DFT results

| Formula | Symmetry | Method | Remark | Formation energy per atom [eV atom⁻¹] | observed |
|---|---|---|---|---|---|
| Hf2Zr2TaNbN6 | Amm2 | PBEsol | - | -1.65 | - |
| Ca2GeO4 | P21/c | SevenNet-l3i5 (machine-learned potential) | - | -2.55 | - |
| Hf2V2CN3 | C2/m | LDA | doubtful: it includes the strain energy of another functional's geometry | -1.65 | - |
| 1T-PtSe2 | P-3m1 | PET-OMat-S (machine-learned potential) | doubtful: it includes the strain energy of another functional's geometry | -0.38 | - |
| rutile IrO2 | - | PBE | - | -0.80 | formation enthalpy = -249.4 kJ/mol |
| wurtzite InAs | P63mc | PET-OMAD-S+D3(BJ) (machine-learned potential) | - | -0.12 | InAs (ZnS type, F-43m): formation enthalpy = -57.7 kJ/mol (298 K) |
| MgSnAs2 | R3m | r²SCAN | doubtful: it includes the strain energy of another functional's geometry | -0.36 | - |
| Sc2Pb4NbBiO12 | Pmm2 | SevenNet-0 (machine-learned potential) | - | -1.94 | - |
| CrGeTe2 | Pnnm | PET-OMat-S (machine-learned potential) | - | 0.00 | - |
| CdZnGa4O8 | F-43m | MACE-MPA-0 (machine-learned potential) | - | -1.85 | - |
| Hf2ZrC3 | Immm | PBEsol | - | -0.98 | - |
| VSn3O8 | Immm | LAK | doubtful: it includes the strain energy of another functional's geometry | -2.19 | - |
| Zr3TaTe8 | P2/m | PBE+D3(BJ) | - | -0.75 | - |
| high-temperature BaGeO3 | - | r²SCAN | doubtful: it includes the strain energy of another functional's geometry | -2.52 | - |
| ScAlO3 | R3c | LDA | doubtful: it includes the strain energy of another functional's geometry | -3.66 | - |
| CrSiTe3 | R-3 | PBE+D3(BJ) | - | -0.19 | - |
| YNbO4 | P2/c | LDA | doubtful: it includes the strain energy of another functional's geometry | -3.61 | - |
| Sr4BiSb | I4mm | LDA | - | -0.88 | - |
| CoAu3Cu2Sn6 | P-3m1 | PET-OMat-S (machine-learned potential) | - | -0.10 | - |
| SiO2 | I-4 | SevenNet-l3i5 (machine-learned potential) | - | -2.80 | SiO2 (P3121): formation enthalpy = -910.9 kJ/mol (298 K, Kubaschewski thermochemical tables) |
| MoAlB MAB phase | Cmcm | LDA | doubtful: it includes the strain energy of another functional's geometry | -0.48 | formation enthalpy = -132 kJ/mol (layered orthorhombic MoAlB, ceramic, 298 K, thermal analysis and calorimetry with literature data for MoB and Al) |
| MgCdSTe | R3m | LDA | - | -0.76 | - |
| Ga4YInAl4N10 | Pm | PBEsol | - | -0.68 | - |
| Ni6CuInAu4 | Pmm2 | PBE | doubtful: it includes the strain energy of another functional's geometry | 0.14 | - |
| ScGaAl2N4 | Pm | PET-OMat-S (machine-learned potential) | - | -1.22 | - |
| WP | P-6m2 | PBEsol | - | -0.49 | - |
| ZrSnSi2O8 | Cm | PBE | - | -2.52 | - |
| Co3Ag3Sn2 | Pmm2 | PBEsol | - | 0.21 | - |
| Ru2IrNi2Al5 | P4mm | PBE | doubtful: it includes the strain energy of another functional's geometry | -0.70 | - |
| Hf4CN3 | Pm-3m | PBE | - | -1.55 | - |
| Au8Pd4InBi3 | I4/mmm | PBEsol | - | -0.10 | - |
| TlTaS3 | Pnma | PBEsol | - | -0.81 | - |